r²SCAN+U+rVV10 gives CrF2 [No. 29] an E_f of -2.65 eV per atom. In the lab, CrF2 (P21/c) shows a formation enthalpy of -181 kcal/mol (single crystal, 298 K).

r²SCAN gives Cu2ZnMn2Se4 [No. 42] a mass density of 5.37 g/cm3, an energy above the convex hull of competing phases of 63 meV atom⁻¹ and a cohesive energy Ec of 3.47 eV per atom.

GGA-PBE gives Zr6BSe3 [No. 182] a calculated energy band gap of 0.00 eV.

GGA-PBE predicts that V2B2N [No. 166] has an average volume per atom of 8.3 Å3/atom.

GGA-PBE predicts that Cr5MnB4 [No. 83] has a mass density of 6.68 g/cm3, an energy above the convex hull of competing phases of 7 meV atom⁻¹, a cohesive energy Ec of 5.39 eV per atom and an electronic DOS g(EF) of 0.68 per eV per atom.

r²SCAN+rVV10 predicts that HeAlF3 [No. 221] has a mass density of 3.11 g/cm3, an energy above the convex hull of competing phases of 31 meV atom⁻¹ and a cohesive energy Ec of 4.38 eV per atom.

r²SCAN gives FeCoIr2 [No. 25] a maximum local magnetic moment of 3.08 μB, a μ_0M_s of 0.00 T, an absolute spin polarisation at the Fermi level of 0.0 % and an energy change from FM to the most stable non-FM ordering of -116 meV per magnetic atom.

r²SCAN predicts that Eu2Ir9B6 [No. 191] has a net magnetic moment μ of 0.77 μB/atom.

r²SCAN0 gives K3AcBr6 [No. 12] a calculated energy band gap of 6.77 eV.

HSE gives KAgF3 [No. 62] an average volume per atom of 16.6 Å3/atom. In experiments on KAgF3 (Pnma), the volume is 16.09 Å³/atom (293 K, diffraction).

HSE predicts that rock salt MnSe has a calculated minimum vertical gap between the valence and conduction bands of 3.07 eV. Measurements on MnSe (F-43m) find a band gap of 3.4 eV (film).

HSE06+D3 gives Tl2Hg3Se3S [No. 9] a net magnetic moment μ of 0.00 μB/atom.